DFT results

As measured, Bi2Mo3O12 (P21/c) has a static permittivity of 19 (ceramic, at microwave frequency). Bi2Mo3O12 in P21/c was studied in revPBE+D3 (remark: D3 may have made this false; it relaxed far from the starting structure), where its static dielectric constant equals 28. Measurements on Be3Al2Si6O18 (P6/mcc) find a = 9.215, c = 9.19 Å (beryl, 298 K). Be3Al2Si6O18 in P6/mcc was studied in r²SCAN, where its lattice constant a equals 9.215 Å and its lattice constant c equals 9.212 Å. Experiment gives NiTe2 (P-3m1) a volume of 22.94 Å³/atom (diffraction). Within vdW-DF3-opt2, 1T-NiTe2 in P-3m1 is found to have a volume of 23 Å³ per atom. When AgBr6Cs2Tl (Fm-3m) is measured, a = 11.08 Å. double perovskite AgBr6Cs2Tl was studied in r2SCAN-L, where its lattice constant a equals 11.170 Å. In the lab, ZnSe (F-43m) shows a = 5.667 Å (cubic). Within PBE, zinc-blende ZnSe in F-43m is found to have a lattice constant a of 5.733 Å. lutetium lithium fluoride in I4<sub>1</sub>/a was studied in r2SCAN0, where its formation energy equals -4.1 eV per atom. Pd2ZrGa in Fm-3m was studied in PBE, where its volume equals 17 Å³ per atom. Within r2SCAN0, manganese tetraboride in P2<sub>1</sub>/c is found to have a spin moment of Mn of 1.01 μB. La10 O1 Se14 in I4<sub>1</sub>/acd was studied in r2SCANh, where its theoretical band gap equals 2.4 eV. Experiment gives CuSCN (Pbca) a volume of 16.53 Å³/atom (diffraction). orthorhombic alpha-cuprous thiocyanate was studied in HSE06+D3, where its volume equals 16 Å³ per atom. stibnite (diantimony trisulfide) was studied in vdW-DF2 (remark: from a calculation that gave no moduli), where its elastic constant C11 equals 20.5 GPa, its elastic constant C12 equals 12.2 GPa, its elastic constant C13 equals 11.7 GPa, its elastic constant C33 equals 28.2 GPa, its elastic constant C44 equals 20.5 GPa and its elastic constant C66 equals 0.2 GPa. Measurements on CaZnOS (P63mc) find a = 3.757, c = 11.404 Å. calcium zinc oxysulfide in P6<sub>3</sub>mc was studied in PBE, where its lattice constant c equals 11.481 Å. Experimentally, Fe1 Ge1 H6 O6 (tetragonal stottite, P42/n) has a bulk modulus of 78.4 GPa (single crystal, 300 K, high-pressure single-crystal X-ray diffraction). Within PBEsol, Reuss's bound at 300 K, on the crystal relaxed again in that, Fe1 Ge1 H6 O6 in P1 is found to have a bulk modulus of 88 GPa. In experiments on B6P (R-3m), the Debye temperature is 1160 K (boron carbide type, from elastic constants, sound velocities). Within HSE06+D3, B6P in R-3m is found to have a Debye temperature of 1416 K. Experimentally, PrH2 (Fm-3m) has a = 5.517 Å (fcc). cubic praseodymium dihydride was studied in OFR2, where its lattice constant a equals 5.510 Å. Experimentally, FeSi2 (Cmce) has a smallest direct gap of 0.85 eV (β, 298 K, optical measurements). Within HSE06, iron disilicide in Cmce is found to have a theoretical least direct gap of 1.75 eV. Zr<sub>2</sub>InC MAX phase was studied in PBE+D3, where its formation energy equals -0.8 eV per atom. barium diazide in P2<sub>1</sub>/m was studied in HSE06+D3, where its theoretical band gap equals 5.1 eV. Within PBE+D3, diopside (calcium magnesium disilicate) is found to have an elastic constant C33 of 260 GPa, an elastic constant C44 of 77.9 GPa and an elastic constant C66 of 73.4 GPa. Within BLYP, lithium manganese(II) phosphate in Pnma is found to have an electronic permittivity of 3.22. Within HSE06, chalcopyrite ZnSnP2 in I-42d (remark: without LO-TO splitting) is found to have a highest zone-center phonon frequency of 361 cm⁻¹. Cs2W3O9(TeO3) in P63 was studied in vdW-DF3-opt2, where its theoretical least direct gap equals 2.79 eV. Experiment gives LaPO4 (P21/c) a bulk modulus of 99 GPa (monazite). Within MS2, monoclinic lanthanum(III) phosphate is found to have a bulk modulus of 113 GPa. In experiments on SrCO3 (Pnma), the shear modulus is 31 GPa (Brillouin scattering). Within vdW-DF2, strontianite (strontium carbonate) in Pnma is found to have an isotropic shear modulus of 29.7 GPa, an isotropic Young's modulus of 76.4 GPa, an isotropic Poisson's ratio of 0.288, an elastic constant C11 of 75.5 GPa, an elastic constant C12 of 32.3 GPa and an elastic constant C13 of 40.5 GPa. Within optB86b-vdW, yellow-phase caesium tin iodide is found to have a formation energy of -1.0 eV per atom. When Ba1 S2 Sn1 (P21/c) is measured, the volume is 28.57 Å³/atom (diffraction). Ba1 S2 Sn1 in P2<sub>1</sub>/c was studied in BLYP (remark: it relaxed far from the starting structure), where its volume equals 34 Å³ per atom. Measurements on Ge2 Na2 S6 Zn1 (Cc) find a band gap of 3.25 eV. Within HISS, Ge2 Na2 S6 Zn1 in Cc (on the r2SCAN structure) is found to have a theoretical band gap of 4.0 eV. Experiment gives Na1 O6 Sc1 Se2 (Pnma) an optical gap of 5.5 eV (298 K, UV-vis diffuse reflectance). Within DD-r2SCANH with spin-orbit coupling, Na1 O6 Sc1 Se2 in Pnma (on the r2SCAN structure) is found to have a theoretical least direct gap of 6.85 eV. Within r2SCAN+rVV10, Co3Al2Si3O12 in Ia-3d is found to have a cohesive energy of 6.12 eV per atom. Within optB86b-vdW, cubic potassium trifluoromanganate (remark: in its own antiferromagnetic order) is found to have a net magnetic moment of 0.0 μB per atom. CdSb-type zinc monoantimonide was studied in BLYP, where its elastic constant C33 equals 65.2 GPa, its elastic constant C44 equals 19.4 GPa and its elastic constant C66 equals 24.5 GPa. Within r2SCAN-L, Cu3Au-type PdAu<sub>3</sub> is found to have a lattice constant a of 4.109 Å.